Computed values

Li2AgPSeS3 [Cm] / SevenNet-0 (machine-learned potential) / Hill shear modulus: 9.62 GPa / E_VRH: 26.01 GPa / frequency of the highest optical mode at Γ in the computed cell: 443.6 cm-1 / ΔE_mix vs. I-42m Li2AgPS4 and I-42m Li2AgPSe4: 1.827 meV atom⁻¹ / Hill-averaged Poisson ratio: 0.352 / longitudinal wave velocity of the polycrystalline aggregate: 3.642 km s⁻¹
In2B6N5P3 [P3m1] / MS2 / electronic density of states near the Fermi level (within about 0.4 eV): 0.057 states/eV per atom
NbMn4Mg [F-43m] / MACE-MPA-0 (machine-learned potential) / longitudinal wave velocity of the polycrystalline aggregate: 5.652 km s⁻¹ / polycrystalline transverse sound velocity: 2.883 km s⁻¹ / elastic Debye temperature θD: 405.9 K
ordered Sr0.75Ca0.25O [Pm-3m], uniaxially strained by -0.5% along [001] / mBEEF / E(ε) − E(0): 0.243 meV atom⁻¹ / σ_uniaxial (tensile > 0): -0.924 GPa
CsI3 [R-3m] / HSE06 / calculated minimum vertical band gap: 2.913 eV; vs measured: CsI3 (Pnma): band gap 1.79 eV (single crystal)
Ti2PtAu [Cmmm] / r²SCAN / electron-phonon coupling constant λ: 0.576 / average distance an electron travels between collisions at 300 K: 3.545 nm
Hf2TaMoS4Se4 [C2/m] / r2SCAN+D3(BJ) (remark: not the ground state) / formation energy: -1.25 eV per atom
ZrAs [R3m] / GGA-PBEsol (remark: doubtful) / intrinsic resistivity at 300 K: 42.8 uOhm cm; vs measured: ZrAs (P63/mmc): resistivity 393 μΩ cm (powder, 300 K, four-lead)
CaCuZn [Imma] / LDA / electronic density of states near the Fermi level (within about 0.2 eV): 0.568 states/eV per atom
chalcopyrite ZnGeSb2 [I-42d], +3% biaxial strain in the (001) plane / PET-OMAD-S (machine-learned potential) / E(ε) − E(0): 10.92 meV atom⁻¹ / mean in-plane normal stress in the tension-positive convention: 2.025 GPa
TaCuAl [P-62m] / LDA (remark: doubtful: it includes the strain energy of another functional's geometry) / formation energy: -0.09 eV per atom
Ti3Pt3GeSi2 [Imm2] / sX-LDA / calculated energy gap: 1.13 eV
Ba3Au2Cd2As4 [P-3m1], lattice fixed to that of Ba3Au2Zn2As4 / r²SCAN / average distance from each atom to its closest neighbor: 2.834 Å / average nearest-neighbor distance at the 4-coordinate Cd site: 2.736 Å
Ag4SiGeSe6 [Cm] / r²SCAN / mean first-shell distance at the Se site: 2.470 Å
Pd3Cd [Pm-3m] / HSE06 / calculated energy gap: 0.00 eV
MoRe8 [I4/mmm] / PET-OMat-S (machine-learned potential) (remark: without LO-TO splitting) / highest phonon wavenumber at q = 0 (without LO–TO splitting): 197 cm-1